First-principles data

r2SCANh run on PtS2 in P63mc, +1.6% biaxial strain in the (0001) plane, other dimensions held finished: calculated energy band gap = 1.44 eV [measured: unstrained PtS2 (P-3m1): band gap = 0.7 eV (powder, quoted from Hulliger)]
GGA-PBEsol run on TaZn2Sb in I-4m2 finished: bulk modulus = 132 GPa